TaAsO in No. 12 by DFT (PBE) (remark: doubtful: it includes the strain energy of another functional's geometry) -> formation energy -1.18 eV atom⁻¹
WZ indium(III) phosphide, biaxially strained by -1% in the (11$\bar{2}$0) plane by Vashishta (force field) -> mean atomic volume 25.5 Å³ per atom [experiment: unstrained InP (F-43m): volume = 25.03 Å³/atom (diffraction)]